Simulation summary

Crystal	Symmetry	Case	Functional	Calculated band gap [eV]	measured
RuAl2	#139	(110)-oriented surface, 8.9-Å-thick slab	GGA-PBE	0.00	bulk RuAl2 (Fddd): band gap 0.3 eV (polycrystal, 95% dense, Arrhenius fit of resistivity above 500 K)
Ta3W5	#47	-	optB88-vdW	0.00	-
YInN2	#141	(001)-oriented surface, 7.0-Å-thick slab	GGA-PBEsol	0.00	-
NbMo2	Fmmm	(010) surface, 11.3 Å film	r²SCAN	0.00	-
In4Ga2Se3S3	#8	-	r2SCAN+D3(BJ)	1.48	-
ScNb	#187	-	GGA-PBE	0.00	-
ordered Ga0.5Al0.5N	#156	(11-20)-oriented surface, 4.8-Å-thick slab	GGA-PBE	1.52	-
HgZnS2	P63mc	(10-10) surface, 6.8 Å film	HSE06	1.94	-
LaPt2GeSi	#129	(100)-oriented surface, 8.7-Å-thick slab	PW91	0.00	-
Ta2NbWMo2	#35	(010)-oriented surface, 4.6-Å-thick slab	r2SCAN+D3(BJ)	0.00	-
LaCo2Ge2	#139	(101)-oriented surface, 3.8-Å-thick slab	revPBE	0.00	-
GeSe2 (germanium diselenide)	#43	-	GGA-PBE	1.46	GeSe2 (amorphous): optical gap 2.24 eV (298 K, approximate)
hcp Pd	P63/mmc	(0001) surface, 13.7 Å film	GGA-PBE	0.00	bulk Pd (phase not stated): band gap 0 eV (a metal, no gap)
MnPtSeS3	-	sheet	HSEsol	0.89	-
YScAlN3	P3m1	(11-20) surface, 4.7 Å film	GGA-PBEsol	0.58	-
rock-salt scandium monocarbide	#225	-	WC	0.00	band gap 0 eV (a metal, no gap)